Calculated properties

With DFT (PBEsol), we obtain for Nb3Cu5 (P4/mmm) a cell volume per atom of 14 Å³/atom.
With DFT (r2SCAN), we obtain for zinc gallium selenide (Fd-3m, No. 227) (-3% uniaxial strain along [110]) a cell volume per atom of 22 Å³/atom.
With MACE-MPA-0 (machine-learned potential), we obtain for MoRuCo (P63/mmc) (+1.5% uniaxial strain along [1-100]) a cell volume per atom of 13 Å³/atom.
Calculations on palladium selenide (Pd3Se4) (C2/m, No. 12) (-1.5% uniaxial strain along [100]) with hybrid DFT (HSE06) yield a cell volume per atom of 19 Å³/atom.
With DFT (r2SCAN), we obtain for Ge1 Mg2 Pb3 Se8 Sn2 (C2/m, No. 12) a cell volume per atom of 26 Å³/atom.
When PdTe (P63/mmc) is measured, the volume is 21.17 Å³/atom (diffraction). Calculations on PdTe (P63mc) with DFT (r2SCAN) yield a cell volume per atom of 26 Å³/atom.
When C14H8CuN6O2 (P-1) at ambient pressure is measured, the volume is 10.46 Å³/atom (100 K, diffraction). With r2SCAN+D3(BJ), we obtain for C14H8CuN6O2 (P-1) (at 3 GPa) a cell volume per atom of 9 Å³/atom.
Calculations on the Fe-Pt compound Fe2Pt (P-3m1, No. 164) (at 20 GPa) with BEEF-vdW yield a cell volume per atom of 12 Å³/atom.